Simulation summary

| Compound | Space group | System | Functional | Remark | Result | lab value |
|---|---|---|---|---|---|---|
| SrNi2P2 | #139 | +2.4% equibiaxial strain in (110) | DFT-PBEsol | - | density of states within about 0.2 eV of the Fermi level 0.624 states/eV per atom; energy relative to the unstrained cell 4.934 meV/atom; mean in-plane stress, positive in tension 2.106 GPa | - |
| Hf4ZrS6Se4 | #156 | pressure: 2 GPa | HLE16 | - | hole mass (harmonic mean over directions) 0.400 m_e | - |
| Al4NPAs2 | #115 | - | MACE-MPA-0 (machine-learned potential) | doubtful: it relaxed to a cell whose proportions differ from the given one's by over 8% | shear modulus (Hill average) 32.47 GPa; Young's modulus (Hill average) 87.43 GPa; elastic constant C11 131.2 GPa; elastic constant C12 64.22 GPa; elastic constant C13 84.50 GPa; elastic constant C33 128.3 GPa | - |
| HfMn2Zn3 | P4/mmm | - | HSEsol | not the ground state | density of states within about 0.2 eV of the Fermi level 0.388 states/eV per atom; spin polarisation near the Fermi level -6.11 %; largest spin moment on one atom 4.289 μB | - |
| CoAu7 | Fm-3m | - | HSE12 | not the ground state | volume 17 Å³ per atom | - |
| PbCd2ZnSe4 | #1 | - | DFT-PBEsol | - | volume 26 Å³ per atom | - |
| SnInO4 | #119 | -2.4% equibiaxial strain in (110) | PET-OMat-S (machine-learned potential) | - | energy relative to the unstrained cell 5.116 meV/atom; mean in-plane stress, positive in tension -2.159 GPa | - |
| MnO | R-3m | -2.4% biaxial strain in the (0001) plane | rigid-ion Morse (force field) | - | volume 11 Å³ per atom | unstrained MnO (Fm-3m): volume = 10.99 Å³/atom (diffraction) |
| Pt2GeSn | #43 | - | DFT-PBEsol | - | density of states within about 0.4 eV of the Fermi level 0.402 states/eV per atom; shear modulus (Hill average) 42.54 GPa; Young's modulus (Hill average) 116.8 GPa; highest zone-centre vibration of the computed cell 218.7 cm⁻¹; energy relative to the Pmmn order 10.20 meV/atom; Poisson's ratio (Hill average) 0.372 | - |
| In2ScN3 | #156 | - | DFT-PBEsol | - | mean electron mass 0.14 electron masses | - |
| Hg2GePbP4 | #82 | - | DFT-PBEsol | - | volume 24 Å³ per atom | - |
| WMoO6 | #156 | P3m1 ordered phase, 33% dissimilar pairs | DFT (r2SCAN) | - | energy relative to the R3m order -0.730 meV/atom | - |
| Fe9Mo3Co2 | #38 | - | DFT (r2SCAN) | doubtful | volume 12 Å³ per atom | - |
| NaK5P2 | #156 | - | hybrid DFT (HSE06) | - | calculated smallest direct gap 0.865 eV | - |
| IrCu3Al3 | #160 | - | DFT-PBEsol | - | density of states within about 0.2 eV of the Fermi level 0.359 states/eV per atom | - |
| CoPt2Cu3 | Pmmm | +0.5% biaxial strain in the (001) plane | DFT-PBEsol | - | lattice constant a 2.690 Å; lattice constant b 3.580 Å; lattice constant c 7.876 Å; density 14.01 g/cm³; mean distance to the nearest neighbour 2.552 Å; shortest distance from Cu to its first shell of neighbours 2.482 Å | - |